Computed values

[PET-MAD-S 1.6 (machine-learned potential)] In2PdSr2 [C2/m]: bulk modulus = 38 GPa
[DFT-r2SCAN] VTa3Hf2C6 [C2/m]: volume = 11 Å³ per atom
[WC] stage-1 LiC6, (10-10) slab, 11.2 Å slab (remark: doubtful: it includes the strain energy of another functional's geometry): surface energy = 4.3 J/m²
[DFT-r2SCAN] Cr2Ag2SiS6 [C2/m], (010) slab, 15.4 Å slab (remark: not the ground state): mean distance to the nearest neighbour = 2.327 Å, distance between the film's outermost nuclei = 13.77 Å, shortest distance between two atoms = 2.265 Å
[DFT-HSE06] SnLa3O2 [I4/mmm], neutral point defect Va(La) (4-fold site), 30-atom supercell: density of states within about 0.4 eV of the Fermi level = 0.164 states/eV per atom
[DFT-r2SCAN] V3N2 [R-3c], (0001) slab, 4.7 Å slab: surface energy = 2.9 J/m²
[DFT-HSE06] Al6ZrSc2 [P6/mmm]: calculated band gap = 0.0 eV
[r2SCAN+D4] Zn2Cs2STe2 [C2/m], (010) slab, 11.0 Å slab: surface energy = 0.3 J/m²
[rVV10] SnCoRhTi [F-43m], (110) slab, 8.7 Å slab (remark: not the ground state): magnetic moment = 0.1 μB per atom
[DFT-r2SCAN] Ga5InRb4 [Imm2]: hole mass (harmonic mean over directions) = 0.923 m_e
[GAM] Mg2BaSb2 [C2/c], point defect Te(Sb), 1 of 16 replaced (remark: doubtful: it includes the strain energy of another functional's geometry): substitution energy = -0.2 eV
[SevenNet-l3i5 (machine-learned potential)] Zn2Ba2O2SeTe [P3m1], (11-20) slab, 4.2 Å slab: surface energy = 0.3 J/m²
[HISS] Pt2Ru2Mo2WTa [Cmmm]: volume = 15 Å³ per atom
[MS-B86bl] Ti2ZnN [Cmcm], (001) surface, 8.3 Å film: work function = 3.7 eV
[PET-OMat-S (machine-learned potential)] In7PAsSb5 [P1], neutral point defect Va(In) (site 2 of 7), relative to the pure elements, supercell of 28 atoms: formation energy = 2.3 eV
[TASK] NbW2Mo [F-43m], (110) surface, 11.2 Å film (remark: doubtful): density of states within about 0.2 eV of the Fermi level = 0.571 states/eV per atom
[DFT-PBEsol] CrCs4Se2S2 [C2]: magnetic moment = 0.2 μB per atom
[DFT-HSE06] HgZn3Cd2S3Se3 [Cm]: median energy of the optical transitions = 6.455 eV
[DFT-HSE06] PdRh5Mn6 [Cmmm], (010) slab, 19.1 Å slab (remark: doubtful: it includes the strain energy of another functional's geometry): surface energy = 1.8 J/m²
[GW (G0W0@HSE06)] HfS2 [R-3m]: calculated band gap = 2.2 eV; vs expt.: HfS2 (1T, CdI2-type, P-3m1): band gap 1.99 eV (300 K, optical absorption)
[DFT-PBEsol] Ni2Pt3Fe5 [P4/mmm]: lattice constant a = 2.631 Å, lattice constant c = 17.98 Å
[DFT-PBEsol] SnMnAg2S4 [I-4], point defect Bi(Sn), 1 of 4 replaced (remark: doubtful): substitution energy = 1.1 eV
[DFT-PBEsol] Ag2CuInS4 [I-4] (remark: without LO-TO splitting): highest zone-center phonon = 313 cm⁻¹
[mBEEF] Zn3BeTe4 [P-4m2], point defect Se(Te) (next to 2 Be and 2 Zn), 1 of 16 replaced: calculated widest gap near the Fermi level = 2.068 eV, calculated gap between filled and empty levels = 2.068 eV